compound	symmetry	system	theory	remark	result	lab value
PtIrSi2	Pmn21, no. 31	(001)-plane biaxial strain: -2%	DFT (LDA)	-	density of states within about 0.2 eV of the Fermi energy 0.128 states/eV per atom; strain energy 15.05 meV/atom; average in-plane stress (σ_xx + σ_yy)/2 (tensile > 0) -8.579 GPa	-
SrAl2HfO6	Imm2, no. 44	-	HSE06@PBE	-	calculated E_g (direct) 5.904 eV	-
Cu2Al3	P-3m1	-	DFT-PBE	-	a 4.142 angstrom; unit cell dimension c 5.044 angstrom; volumetric mass density 4.609 g/cm^3; average nearest-neighbor distance 2.478 angstrom; shortest Cu–neighbor distance in the first coordination shell 2.467 angstrom; maximum first-shell bond length around copper 2.884 angstrom	a = 4.106, c = 5.094 Å (τ3)
MnNiAs2O6	C2/c, no. 15	-	PBE+U	-	enthalpy of formation -1.5 eV atom⁻¹	-
YGa3O6	R3, no. 146	(0001)-plane biaxial strain: -1%	HSE06@PBE	-	calculated E_g (direct) 4.535 eV	-
GaAl3As4	Amm2	+3% uniaxial strain along [100]	DFT-PBEsol	without LO-TO splitting	highest optical phonon frequency at Γ 368 cm^-1	-
anhydrite (CaSO4)	Cmcm	-4.5% biaxial strain in the (010) plane	DFT-PBEsol	-	lowest ω_opt(Γ) (< 0 if imaginary) 33.61 cm^-1; mean electronic dielectric constant ε_∞ 2.833; zero-frequency electronic refractive index (directional average) 1.683	unstrained CaSO4 (anhydrite, Cmcm): electronic permittivity 2.5 (polycrystal, at optical frequencies), refractive index 1.575 (at 589 nm, single listed index)
MoSSe	P-6m2, no. 187	(0001)-plane biaxial strain: -0.75%	DFT-HSE06	-	calculated E_g (direct) 1.512 eV	-
orthorhombic CsPbBr3	-	-1% strain applied along the [100] axis	DFT-PBE	doubtful: the result may have an error that comes from the set-up or the analysis	conduction-band effective mass 0.67 m₀	-
CoNi3Si2	Pmc21, no. 26	applied [100]–[010] shear of +1.5%	DFT-r2SCAN	-	average nearest-neighbor distance 2.281 angstrom; shortest Co–neighbor distance in the first coordination shell 2.297 angstrom; maximum first-shell bond length around cobalt 2.690 angstrom	-
ZrGeSi4N8	R3m	-	PET-OMAD-S (machine-learned potential)	-	elastic constant C44 171.6 GPa; Voigt-Reuss-Hill Poisson ratio ν_VRH 0.215; aggregate compressional wave velocity V_P 10.03 km s⁻¹; v_t (polycrystal) 6.040 km s⁻¹; Debye temperature derived from elastic moduli 939.4 K	-
Bi2O2Se	I4/mmm, no. 139	-4.5% strain applied along the [001] axis	PET-OMAD-S (machine-learned potential)	-	lowest ω_opt(Γ) (< 0 if imaginary) 58.68 cm^-1	-
SiO2	P6222, no. 180	(10-10)-plane biaxial strain: -2%	non-SCC DFTB (tight binding)	-	volume 13 A^3/atom	unstrained SiO2 (P6222): volume 13.23 Å³/atom (diffraction)
PbSiH8	Amm2	-	DFT-PBEsol	-	volumetric mass density 4.373 g/cm^3; average nearest-neighbor distance 1.101 angstrom; a 4.355 angstrom; lattice constant b 4.078 angstrom; unit cell dimension c 10.40 angstrom; mean radius of the first coordination shell around the silicon site 2.222 angstrom	-
SiC	P3m1	-	HSE06@PBE	-	calculated bandgap energy 2.7 eV	SiC (4H polytype, P63mc): band gap 3.26 eV
In4NPAs2	P1, no. 1	P1 ordering, 58% unlike pairs	DFT-PBE	doubtful: it relaxed to a cell whose proportions differ from the given one's by over 8%	volume 25 A^3/atom	-